Calculated properties

1. InGaPSb (P3m1), (11-20) face, 4.2 Å film: DFT-PBEsol ionization energy 5.35 eV
2. Ti3Nb2CN4 (Cm), neutral N vacancy (site 4 of 4), 30-atom cell, from the pure elements: DFT-PBEsol formation enthalpy 2.44 eV
3. WMoC (P21212), (0 0 1) face, 18.1 Å film: PET-MAD-S 1.6 (machine-learned potential) surface energy per unit area 3.43 J/m^2
4. HfNb3O8 (R-3m), neutral Nb vacancy (site 2 of 2), 36-atom cell, from the pure elements: WC (remark: doubtful: it includes the strain energy of another functional's geometry) formation enthalpy 0.98 eV
5. NbMo (Pm-3m), (110) surface, 6.8 Å film: DFT-PBE average nearest-neighbor distance 2.748 angstrom, extent of the slab's atomic coordinates along the surface normal 4.473 angstrom, shortest nearest-neighbor distance 2.739 angstrom
6. SrCu2O3 (Cmmm), (1 0 0) face, 8.0 Å film: CHGNet 0.3.0 (machine-learned potential) surface energy per unit area 0.53 J/m^2
7. D023 ZrAl3 (I4/mmm), (100) surface, 6.0 Å film: EAM (force field) surface energy per unit area 1.03 J/m^2
8. NiFe (P-6m2), (11-20) surface, 7.5 Å film: DFT-PBE work function φ 4.20 eV
9. TiPtSi (F-43m), (110) surface, 10.4 Å film: DFT-PBE electron affinity (EA) 4.05 eV
10. Cd2AsBr (P3m1), (11-20) face, 6.7 Å film: PBE+D3(BJ) (remark: doubtful: it includes the strain energy of another functional's geometry) surface energy per unit area 0.34 J/m^2
11. Zr4MoC5 (R-3m), Se dopant on a C site (site 3 of 3), 6.67% Se: DFT-PBE a-axis lattice constant 3.326 angstrom, lattice parameter c 40.77 angstrom, average nearest-neighbor distance at the 6-coordinate dopant site 2.624 angstrom, change in cell volume per atom 4.590 %
12. InGaSe2 (R3m), 2D sheet, 2 layers: PBE+D3(BJ) (remark: doubtful) electron affinity (EA) 4.73 eV
13. wurtzite GaAs (P63mc), (10-10) surface, 3.5 Å film: SevenNet-l3i5 (machine-learned potential) surface energy per unit area 0.39 J/m^2 [measured: GaAs (zinc-blende, F-43m): surface energy = 0.86 J/m² ((110) face)]
14. HfTiN2 (Pmmn), (001) surface, 10.5 Å film: MACE-MPA-0 (machine-learned potential) surface energy per unit area 2.27 J/m^2
15. cubic aluminum phosphide, (1 1 0) face, 7.8 Å film: HSE06@PBE electron affinity (EA) 4.07 eV
16. monoclinic BaBiO3 (C2/m): DFT-PBEsol a-axis lattice constant 10.59 angstrom, b 6.126 angstrom, lattice parameter c 6.187 angstrom, β (conventional cell) 125.3 ° [measured: a = 6.182, b = 6.136, c = 8.663 Å (monoclinic distorted perovskite, ceramic, 300 K, X-ray powder diffraction, on the paper's own axes)]
17. barium tetrafluorostannate (BaSnF4) (P4/nmm), neutral F vacancy (next to 4 Ba), 24-atom cell: vdW-DF-cx (remark: doubtful) net magnetic moment of the simulation cell (spin only) 0.333 μ_B, largest local magnetic moment (spin contribution) 0.102 μ_B
18. B20 nickel monosilicide (P213), (0 0 1) face, 6.7 Å film: MACE-MPA-0 (machine-learned potential) surface energy per unit area 1.25 J/m^2
19. WCrO6 (P4cc): DFT (LDA) density of electronic states g(E) within roughly 0.4 eV on either side of the Fermi level 0.087 states/eV per atom
20. CsRbZrCl6 (F-43m), neutral Rb vacancy, 36-atom cell, from the pure elements: DFT-PBEsol (remark: doubtful: it includes the strain energy of another functional's geometry) formation enthalpy 5.40 eV
21. CsCl-type cesium hydride (Pm-3m), neutral Cs vacancy, 32-atom cell: PBE+D3(BJ) calculated maximum gap around the Fermi energy 2.565 eV, calculated E_LUMO − E_HOMO 0.000 eV [measured: CsH (Fm-3m): band gap = 4.4 eV (at zero pressure)]
22. AlBSb2 (R3m), neutral B vacancy, 28-atom cell: DFT-PBEsol (remark: doubtful) density of electronic states g(E) within roughly 0.4 eV on either side of the Fermi level 0.188 states/eV per atom
23. Ga5AlN6 (P31m): PBE+D3(BJ) calculated bandgap energy 2.08 eV
24. NbTa3O8 (C2/m): MACE-MPA-0 (machine-learned potential) volume 12.1 A^3/atom